DFT results

Q: What does PET-MAD-S 1.6 (machine-learned potential) give for Li5PS4Cl2 (Amm2, orthorhombic)?
A: The V/N is 18.5 A^3/atom.

Q: What does MACE-MPA-0 (machine-learned potential) give for the Mg-Sc-V-Cd compound MgSc2V2Cd (Cmmm, orthorhombic) (biaxial ε∥ = +1.6%, (001) plane)?
A: The V/N is 19.9 A^3/atom.

Q: What does SevenNet-0 (machine-learned potential) give for the V-Fe compound V3Fe (Fm-3m, cubic)?
A: The V/N is 12.4 A^3/atom.

Task: estimate the PET-OMAD-S+D3(BJ) (machine-learned potential) result for CdZn3O4 (cadmium zinc oxide) (Cm, monoclinic) (-1% uniaxial strain parallel to [100]).
Answer: V/N 12.5 A^3/atom

Q: What does PBE give for Ba2ZrTiO6 (Fm-3m)?
A: The V/N is 14.2 A^3/atom.

Task: estimate the r2SCAN result for rock-salt VO.
Answer: V/N 9.1 A^3/atom
In experiments on it, the volume is 8.74 Å³/atom (diffraction).

Q: What does PET-MAD-S 1.6 (machine-learned potential) give for Nb3WO8 (niobium tungsten oxide) (P2/m, monoclinic) (-1% uniaxial strain parallel to [010])?
A: The V/N is 11.5 A^3/atom.

Q: What does PBE give for SrCaTi2O6 (strontium calcium titanium oxide) (P4/mmm, tetragonal)?
A: The V/N is 12.0 A^3/atom.

Q: What does r2SCAN+D3(BJ) give for Ti3CN2 (C2/m, monoclinic)?
A: The V/N is 9.6 A^3/atom.

Q: What does MACE-MPA-0 (machine-learned potential) give for Cr4GaAlC2 (chromium gallium aluminum carbide) (P-6m2, hexagonal)?
A: The V/N is 11.1 A^3/atom.

Task: estimate the MACE-MPA-0 (machine-learned potential) result for TiNbCo6 (P-6m2).
Answer: V/N 12.1 A^3/atom

Task: estimate the MACE-MPA-0 (machine-learned potential) result for NiAs-type NiTe (P63/mmc).
Answer: V/N 18.7 A^3/atom
Experiment gives it a volume of 18.15 Å³/atom (diffraction).

Task: estimate the LDA result for Cd4SeTe3 (Pm).
Answer: V/N 32.0 A^3/atom

Task: estimate the PBEsol result for CaSnO3 (calcium tin oxide) (R3m, rhombohedral) (at p = 4 GPa).
Answer: V/N 13.0 A^3/atom
As measured, CaSnO3 (Pm-3m) at ambient pressure has a volume of 10.97 Å³/atom (diffraction).

Task: estimate the rigid-ion Morse (force field) result for ScAlO3 (scandium aluminum oxide) (C2/m, monoclinic) (biaxial ε∥ = +4.5%, (001) plane).
Answer: V/N 11.6 A^3/atom
Measurements on unstrained ScAlO3 (Pnma) find a volume of 9.30 Å³/atom (293 K, diffraction).

Task: estimate the r2SCAN+D3(BJ) result for AlB7N8 (P-6m2).
Answer: V/N 9.8 A^3/atom